PBE run on ordered Ga0.6Al0.4Sb (space group R3m, no. 160), at a pressure of 3 GPa finished: hole effective mass (harmonic mean over directions) = 0.081 m_0
LDA run on TiO2(B) (space group C2/m, no. 12), uniaxial strain ∥ [010]: +3.6% finished: hole effective mass (harmonic mean over directions) = 3.491 m_0, strain energy = 11.94 meV atom⁻¹, uniaxial stress (tension positive) = 9.205 GPa [experiment: unstrained TiO2 (anatase, I41/amd): hole mass = 0.8 m_e]
PBEsol run on α-B2O3 finished: static dielectric constant ε_0 = 5.6 [experiment: B2O3 (amorphous): static permittivity = 3.2 (trace sodium oxide impurity)]
r2SCAN run on SrPbTi2O6 (space group I-42m), +3% uniaxial strain along [001] finished: cell volume per atom = 12.2 Å3/atom
AM05 run on fluorite CdF2 (space group Fm-3m, no. 225), (111) biaxial strain, ε = -2% finished: theoretical direct band gap = 3.380 eV [experiment: unstrained CdF2 (Fm-3m): smallest direct gap = 8.4 eV]
PBEsol run on Ba3SrBi2O9 (space group P-3m1, no. 164) finished: cell volume per atom = 16.5 Å3/atom
PBE run on ordered W0.5Mo0.5O3, freestanding sheet, -1.2% in-plane biaxial strain finished: strain energy = 4.634 meV atom⁻¹, avg. in-plane σ_2D (tension > 0) = -3.295 N/m
GFN1-xTB (tight binding) run on Al3PAs2 (space group P3m1, no. 156), +3% shear deformation between [11-20] and [0001] finished: strain energy = 1.583 meV atom⁻¹, stress in shear = 0.784 GPa